Calculated properties

When LaCo$_{4}$Zn (space group P-6m2) is calculated with PET-OMat-S (machine-learned potential), the volume is 15 Å³/atom.
When NiPtGeSi (space group Pmn21) is calculated with GGA-PBE, the volume is 15 Å³/atom.
When MgCuAg (space group Imma) is calculated with LDA, the volume is 16 Å³/atom.
We ran GGA-PBEsol on CaCuP (space group P63/mmc) and found that its volume is 18 Å³/atom.
We ran GGA-PBEsol on Pb6S5Se (space group P-3m1) and found that its volume is 26 Å³/atom.
We ran GGA-PBEsol on Hf$_{2}$Ni$_{3}$Si$_{4}$ (space group Cmce) and found that its volume is 13 Å³/atom.
We ran PET-MAD-S 1.6 (machine-learned potential) on Rb$_{2}$PdAgF$_{6}$ (space group I4/mmm) and found that its volume is 16 Å³/atom.
Experiment gives Al2O3 (R-3c) a volume of 8.47 Å³/atom (300 K, diffraction). When Rh2O3(II)-type Al$_{2}$O$_{3}$ is calculated with GGA-PBE, the volume is 9 Å³/atom.